B2Pt3 (Imma)
functional: PET-OMat-S (machine-learned potential)
average volume per atom: 12.8 Å^3/atom

γ-brass Au9In4, -1.5% biaxial strain in the (001) plane
functional: r2SCAN
average volume per atom: 18.7 Å^3/atom
measured: unstrained Au9In4 (P-43m): volume 18.34 Å³/atom (diffraction)

CCl4 (tetrachloromethane) (Cmc21)
functional: r2SCAN+D3(BJ)
average volume per atom: 25.5 Å^3/atom

Ta2WGe2 (P4/mbm), -3% biaxial strain in the (001) plane
functional: LDA
average volume per atom: 15.1 Å^3/atom